Compound; Symmetry; Case; expt.; Functional; Remark; Result
YZnPO (11-20); R-3m; film 9.6 angstroms in thickness; -; DFT-PBEsol; -; γ_surf 1.06 J/m2
Pb2STe (11-20); P3m1; film 8.6 angstroms in thickness; -; DFT-PBE; doubtful: it includes the strain energy of another functional's geometry; γ_surf 0.23 J/m2
MoSeTe; R3m; 2D slab, 1 layer thick; -; PBE+D3(BJ); doubtful; valence band maximum below the vacuum level 5.46 eV
ScGa2AlN4; P-42m; neutral Al-on-Sc antisite, 32-atom cell; -; DFT-PBE; -; "computed maximum bandgap in the neighbourhood of the Fermi energy 2.597 eV; computed HOMO-LUMO gap 2.597 eV"
InAl2As3 (11-20); P3m1; film 8.3 angstroms in thickness; -; SCAN; -; valence band maximum below the vacuum level 5.45 eV
Mg2HgS2Se; P3m1; Sb substituting for Se, 1 in 4; -; DFT-PBEsol; doubtful: the moment doesn't fit the electron count, so bands are partly filled on this k-mesh; "computed maximum bandgap in the neighbourhood of the Fermi energy 0.203 eV; computed HOMO-LUMO gap 0.000 eV"
SnSi2Ge3; I-4m2; (100) surface, 8.1 Å film, hydrogen-capped; -; DFT-PBE; -; valence band maximum below the vacuum level 4.41 eV
In2GaN3; P3m1; neutral Ga self-interstitial, supercell size: 36 atoms; -; rSCAN; doubtful: the moment doesn't fit the electron count, so bands are partly filled on this k-mesh; "total magnetization of the cell 0.875 Bohr magnetons; largest on-site spin moment 0.117 Bohr magnetons"
CuPt-ordered Ga2AsSb; R3m; neutral Sb-on-Ga antisite (next to 3 As and 1 Sb), 28-atom supercell, referenced to the pure elements; -; PBE+D3(BJ); doubtful: it includes the strain energy of another functional's geometry; formation energy 1.49 eV
CoNiB; Fmmm; (110) surface, 5.3 Å film; -; DFT-PBEsol; -; E_vac − E_F 4.86 eV
D019 yttrium trialuminide; P63/mmc; neutral Al-on-Y antisite, Y-rich case, periodic cell with 24 atoms; -; PET-OMAD-S (machine-learned potential); -; formation energy 3.12 eV
HgSnN2 (11-20); R3m; film 5.4 angstroms in thickness; -; DFT-PBEsol; -; E_vac − E_CBM 5.00 eV
bct C; I4/mmm; -; C (phase not stated): density = 2250 kg/m³ (293 K, not diamond); DFT (LDA); -; "crystallographic density D_x 3.410 g cm⁻³; average nearest-neighbor distance 1.509 Å; a-axis lattice constant 4.337 Å; length of lattice vector c 2.488 Å; average nearest-neighbor distance around C (CN = 4) 1.537 Å"
BN; P-6m2; sheet, 1 layer; BN (cubic, F-43m): electron affinity = -0.3 eV; r2SCAN+rVV10; -; E_vac − E_CBM 0.86 eV
AgO (silver(I,III) oxide); P42/mmc; -; -; DFT-r2SCAN; -; "a-axis lattice constant 3.235 Å; length of lattice vector c 5.549 Å"
NaI (sodium iodide); Fm-3m; (001) facet, film 12.8 angstroms in thickness; NaI (Fm-3m): ionisation energy = 7.3 eV (photoemission threshold); TPSS; -; valence band maximum below the vacuum level 6.04 eV
3R-calcium disilicide; R-3m; -; CaSi2 (C12, R-3m): formation enthalpy = -151 kJ/mol (298 K); WC; doubtful: it includes the strain energy of another functional's geometry; E_f -0.41 eV atom⁻¹
Ca2ZnBN3; I4/mmm; -; -; MACE-MPA-0 (machine-learned potential); -; atomic volume 13.8 Å³/atom
Zr2InC MAX phase; P63/mmc; Al substituting for In, 1 in 8; -; DFT-r2SCAN; -; electronic density of states near the Fermi level (within about 0.4 eV) 0.285 states/eV per atom
Ga4AlP5; Imm2; -; -; PBE+D4; doubtful; effective mass of electrons 0.32 m_e
CsKF2 (110); P4/mmm; film 11.7 angstroms in thickness; -; SCAN; -; computed band gap 5.22 eV
BP; P63/mmc; sheet, 2 layers; -; DFT-PBE; -; E_vac − E_CBM 4.96 eV
AuPdSn2; P-3m1; (11-20) surface, 8.5 Å film; -; DFT-PBE; -; E_vac − E_F 4.41 eV
wurtzite cadmium sulphide (10-10); P63mc; film 7.3 angstroms in thickness; CdS (P63mc): ionisation energy = 7.26 eV (photoemission); revPBE; -; valence band maximum below the vacuum level 5.94 eV